First-principles data

## CdTe, +1% biaxial strain parallel to (001)
SCAN results
electron effective mass m*: 0.08 m0
experiment: unstrained CdTe (F-43m): electron mass = 0.11 m_e (298 K)

## BPSe4 [I-4]
GGA-PBEsol results
electron effective mass m*: 0.84 m0

## GaAlP2 [P-4m2]
GGA-PBE results
remark: doubtful
electron effective mass m*: 0.41 m0

## rhombohedral SnCN₂ [R-3m]
r²SCAN results
electron effective mass m*: 0.45 m0

## MgZnO2 [P-6m2], -2% biaxial strain in the (0001) plane
GGA-PBE results
electron effective mass m*: 0.25 m0

## 2H-SnS₂, -1% biaxial strain parallel to (0001)
PBE+D3(BJ) results
electron effective mass m*: 0.38 m0

## ceria (CeO₂) [Fm-3m], +0.75% biaxial strain parallel to (001)
MS2 results
remark: doubtful
electron effective mass m*: 3.24 m0

## trigonal ordered Mg₀.₅Zn₀.₅Se [P3m1]
GGA-PBE results
electron effective mass m*: 0.13 m0

## HfZrSi2O8 [I-4m2]
GLLB-SC results
electron effective mass m*: 2.32 m0

## Al2GaN3 [Immm]
r²SCAN results
electron effective mass m*: 0.39 m0

## trigonal BaAlGeH [P3m1], +2% (0001) biaxial strain, out-of-plane dimension fixed
GGA-PBEsol results
electron effective mass m*: 0.24 m0

## CuAu-ordered InGaP2 [P-4m2], +2% biaxial strain in the (001) plane
AM05 results
electron effective mass m*: 0.08 m0
experiment: InGaP2 (alloy, F-43m): electron mass = 0.092 m_e (film, optically detected cyclotron resonance)